NbWSe3Te [Pm], phosphorus dopant on a selenium site (P_{Se}) (site 4 of 6), dopant: P, 16.7% by PBE+D3(BJ) => length of lattice vector a 5.875 Å, length of lattice vector b 3.350 Å, c-axis lattice parameter 13.00 Å, average of the 3 shortest interatomic distances from the doping site 2.446 Å, atomic volume change ΔΩ/Ω_0 -1.322 %
calcite-type AlBO3, Zn substitutional on B, 1 in 8 by r2SCAN => length of lattice vector a 4.529 Å, c-axis lattice parameter 13.75 Å, average of the 3 shortest interatomic distances from the doping site 1.771 Å, atomic volume change ΔΩ/Ω_0 2.886 %
cubic trivanadium silicide by PBEsol => length of lattice vector a 4.649 Å [measured: a = 4.706 Å (diffraction)]
α′-Ag3In [Pm-3m] by PBEsol => length of lattice vector a 4.139 Å [measured: a = 4.144 Å (diffraction)]